Computed values

[hybrid DFT (HSE06)] Ga2AlP2Sb [No. 156]: calculated Eg^dir = 0.731 eV
[DFT (r2SCAN)] GaSe, sheet: calculated Eg^dir = 2.340 eV
[hybrid DFT (HSE06)] Ca2ZrTiO6 [Pmm2]: calculated Eg^dir = 4.884 eV
[HSE06@PBE] Hg2Zn6S7Se [No. 156]: calculated Eg^dir = 1.687 eV
[DFT-LDA] Sn4S7Se [No. 8]: calculated Eg^dir = 1.021 eV
[DFT-LDA] ScGaAl2N4 [No. 6]: calculated Eg^dir = 3.414 eV
[HSE03] wurtzite AlN [P63mc]: calculated Eg^dir = 5.162 eV [observed: band gap = 5.9 eV (wurtzite, 300 K)]
[GLLB-SC] WMoS3Se [No. 156], +1.6% biaxial strain in (0001), no Poisson relaxation: calculated Eg^dir = 0.644 eV
[B3LYP] tetragonal zircon BiVO4 [No. 141], +2.4% strain applied along the [110] axis: calculated Eg^dir = 4.175 eV
[PBE0@PBE] bayerite H3AlO3, (100) in-plane biaxial strain of -3%: calculated Eg^dir = 8.513 eV
[AM05] K2ClBr [No. 166], (0001) in-plane biaxial strain of +0.5%: calculated Eg^dir = 4.647 eV
[GW (G₀W₀@PBE)] cubic LaGaO3, at p = 6 GPa: calculated Eg^dir = 4.821 eV [observed: LaGaO3 (orthorhombic perovskite, Pnma) at ambient pressure: band gap = 4.4 eV]
[HSE06@PBE] Ba4HfZr3O12 [No. 229], (001) in-plane biaxial strain of -2%: calculated Eg^dir = 5.190 eV
[DFT (r2SCAN)] Sc2YN3 [I4/mmm]: calculated Eg^dir = 0.645 eV
[GW (G₀W₀@PBE)] C40 CrSi2 [P6222]: calculated Eg^dir = 0.723 eV [observed: smallest direct gap = 0.67 eV (optical absorption)]
[r2SCAN+rVV10] Ge2CO6 [No. 21]: calculated Eg^dir = 4.280 eV
[PBE+SOC] rhombohedral BiAlO3 [R3c], +5.4% shear strain between [0001] and [1-100]: calculated Eg^dir = 2.603 eV
[GW (G₀W₀@PBE)] Mg2SSe [No. 123]: calculated Eg^dir = 3.596 eV
[PBE+D4] wurtzite LiF [No. 186], at p = 6 GPa: calculated Eg^dir = 7.950 eV [observed: LiF (NaCl structure, Fm-3m) at ambient pressure: band gap = 13.6 eV]
[PBE0@PBE] BaCdBiF [No. 129]: calculated Eg^dir = 1.428 eV
[DFT (PBEsol)] TlInS2-III [No. 194] (remark: doubtful: the gap is so narrow that the bands may be crossed or inverted): calculated Eg^dir = 1.146 eV [observed: TlInS2 (layered, C2/c): smallest direct gap = 2.58 eV (10 K, absorption and reflection spectroscopy)]
[rSCAN] TiBr4 [C2/c], +2.4% biaxial strain in the (001) plane, other dimensions held: calculated Eg^dir = 2.148 eV
[DFT (PBEsol)] LuNbO4 [P21]: calculated Eg^dir = 2.833 eV
[PBE0@PBE] In3GaSe4 [No. 156], uniaxial ε_[0001] = +1%, ε⊥ = 0: calculated Eg^dir = 1.684 eV
[PW91] GeBi2Te4, sheet: calculated Eg^dir = 0.715 eV
[DFT (PBEsol)] SiSn [No. 186] (remark: doubtful: the gap is so narrow that the bands may be crossed or inverted): calculated Eg^dir = 0.120 eV
[DFT (PBE)] cubic BaZrO3 [Pm-3m]: calculated Eg^dir = 3.456 eV [observed: smallest direct gap = 4.86 eV (cubic perovskite, UV-visible transmittance)]
[DFT (PBEsol)] SnSi2 [No. 119], (110) in-plane biaxial strain of +1.6% (remark: doubtful: the gap is so narrow that the bands may be crossed or inverted): calculated Eg^dir = 0.190 eV
[PBE0@PBE] SnGeO4 [No. 150], at p = 0.5 GPa: calculated Eg^dir = 4.738 eV
[GW (G₀W₀@PBEsol)] YAl2N3 [No. 156]: calculated Eg^dir = 3.681 eV
[hybrid DFT (HSE06)] ScPb2SbO6 [Fm-3m], +4.5% biaxial strain in the (001) plane: calculated Eg^dir = 3.264 eV
[DFT (PBE)] Pb5STe4 [No. 139]: calculated Eg^dir = 0.497 eV